Calculated properties

Formula	Symmetry	System	Theory	Volume [Å³ per atom]	experiment
CrPd4Au3	I4/mmm	spins ferromagnetic	r2SCAN-L	16.2	-
Nb5Ru	P4/mmm	-	r2SCAN meta-GGA	17.2	-
Mn3Ru4Zn	R-3m	-	DFT (PBEsol)	12.8	-
Ta4V6GeSi	P-3m1	+2% biaxial strain in the (0001) plane	DFT (PBEsol)	14.8	-
YPd2Ge2	P4/nmm	-	r2SCAN+rVV10	18.1	-
Sb2S3	P21/m	-	MACE-MPA-0 (machine-learned potential)	29.2	Sb2S3 (Pnma): volume 24.30 Å³/atom (diffraction)
YbPdAs	P-62m	at a pressure of 2 GPa	MACE-MPA-0 (machine-learned potential)	18.8	-
Ta2In	I4/mmm	-	DFT (PBEsol)	18.7	-
ordered Ta0.25Nb0.75Pt2	Immm	-	DFT (PBEsol)	15.9	-
FeCoNi6	Cmcm	biaxial ε∥ = +1%, (010) plane	r2SCAN meta-GGA	10.8	-
TiV3C3	R3m	+3% biaxial strain in the (0001) plane	GFN1-xTB (tight binding)	9.7	-
LaAlP2O6	R-3m	at a pressure of 15 GPa	r2SCAN+D4	10.5	-
HfTe5	Cmcm	-4.5% uniaxial strain along [100]	r2SCAN+D3(BJ)	32.5	unstrained HfTe5 (Cmcm): volume 32.95 Å³/atom (diffraction)
orthorhombic La2CuO4	-	-	SevenNet-l3i5 (machine-learned potential)	14.0	volume 13.58 Å³/atom (diffraction)
Rb3SbBr6	Fm-3m	at a pressure of 3 GPa	r2SCAN meta-GGA	37.3	-
Y4Pt3Ga	Pmm2	-	HISS+SOC	22.5	-